Calculated properties

MgSiS3 (space group R-3) by PBE0@PBE -> computed smallest direct gap 3.522 eV
rhombohedral ordered Sc0.5In0.5N (space group No. 166) by PBEsol -> E_form -0.95 eV per atom
tetragonal AlIn2N2P (space group No. 119) by SevenNet-0 (machine-learned potential) (remark: doubtful: it relaxed to a cell whose proportions differ from the given one's by over 8%) -> V/N 16.8 Å³ per atom
zinc-blende gallium monophosphide, biaxially strained by -0.5% in the (001) plane by GFN1-xTB (tight binding) -> V/N 22.4 Å³ per atom [experiment: unstrained GaP (F-43m): volume = 20.24 Å³/atom (diffraction)]
antifluorite disodium telluride, P = 4 GPa by PBEsol on HSE06 bands + spin-orbit coupling -> one-third of the trace of the electron mobility tensor at 300 K 207.4 cm²/Vs
cubic Cs2TeI6 (cesium hexaiodotellurate(IV)) (space group No. 225), P = 1.5 GPa by r2SCAN (remark: without LO-TO splitting) -> highest phonon wavenumber at q = 0 (without LO–TO splitting) 166 cm-1
rock-salt strontium monoxide by LDA -> v_L (polycrystal) 5.997 km/s, polycrystalline transverse sound velocity 3.482 km/s, Debye temperature Θ_D from the average sound velocity 454.1 K [experiment: longitudinal speed of sound = 5.817 km/s (rock salt, single crystal, 298 K, Hill average from single-crystal constants, ultrasonic pulse), transverse speed of sound = 3.49 km/s (240 K, Hill average of single-crystal elastic constants), Debye temperature = 437.8 K (rock salt, 298 K, from elastic constants, Hill average of single-crystal elastic constants, ultrasonic pulse)]
cubic ordered InSb0.25P0.75 (space group No. 215) by PBEsol -> V/N 27.6 Å³ per atom
cubic TiAg2In (space group No. 225) by PET-OMAD-S (machine-learned potential) -> B_0 109 GPa
TaN (space group P-62m) by MACE-MPA-0 (machine-learned potential) -> energy relative to the WC-type phase 62.31 meV per atom
cubic NbZn2 (space group No. 227), constrained to the ZrZn2 lattice by PBEsol -> λ_ep 0.362, electron mean free path at 300 K 5.417 nm
fluorite-type strontium dichloride (space group No. 225), biaxially strained by -0.5% in the (110) plane by PBE0@PBE -> computed smallest direct gap 7.599 eV [experiment: unstrained SrCl2 (Fm-3m): band gap = 7.5 eV (Cl K and L2)]
tetragonal ordered Ga0.5Al0.5N (space group No. 123) by HSE06@PBE -> computed smallest direct gap 3.448 eV
B2 ruthenium monoaluminide by WC -> average DOS within approximately ±0.2 eV of the Fermi level 0.773 states/eV per atom, average v_F 5.691 10⁵ m/s, direction-averaged ω_p 7.850 eV, ρ_0λ averaged over transport directions 5.557 10⁻¹⁶ Ω m²
CrB-type tantalum monoboride by PW91 -> average DOS within approximately ±0.2 eV of the Fermi level 0.207 states/eV per atom, average v_F 6.607 10⁵ m/s
rock-salt calcium monoselenide (space group No. 225) by TASK -> hole effective mass m_h* harmonically averaged over directions 0.478 m0
tetragonal ordered Al0.5Ga0.5P (space group No. 115) by PBEsol -> second-order elastic constant C33 131.1 GPa, second-order elastic constant C44 62.84 GPa, Hill-averaged Poisson ratio 0.259, theoretical Vickers hardness (H_v, empirical model) 7.427 GPa, v_L (polycrystal) 6.830 km/s, polycrystalline transverse sound velocity 3.894 km/s
cubic Cd3PbF8 (space group No. 221) by PBEsol -> E_form -2.21 eV per atom
tetragonal CdZn2SSe2 (space group No. 119), constrained to the MgZn2SSe2 lattice by PBE -> CBM effective mass 0.10 m0
Al3AsSb2 (space group I-4m2) by PBEsol -> E_form -0.20 eV per atom
tetragonal CSi5 (space group No. 119) by PET-OMAD-S (machine-learned potential) -> G_Hill 62.50 GPa, Hill-averaged Young's modulus 158.2 GPa, second-order elastic constant C11 194.9 GPa, second-order elastic constant C12 53.50 GPa, second-order elastic constant C13 82.85 GPa, second-order elastic constant C33 187.2 GPa
antifluorite dilithium selenide by PBE -> computed smallest direct gap 3.507 eV
cubic NbFeAs (space group No. 216) by HSE03 -> computed bandgap energy 1.20 eV
MnP-type PdSi (space group Pnma) by PBEsol -> ρ 7.681 g cm⁻³, average nearest-neighbor distance 2.434 Å, lattice constant a 5.587 Å, lattice parameter b 3.419 Å, lattice parameter c 6.089 Å, ⟨d⟩ from the Pd site to its 10 NNs 2.653 Å [experiment: density = 7.69 g/cm³, a = 5.617, b = 3.391, c = 6.153 Å (diffraction, on the paper's own axes)]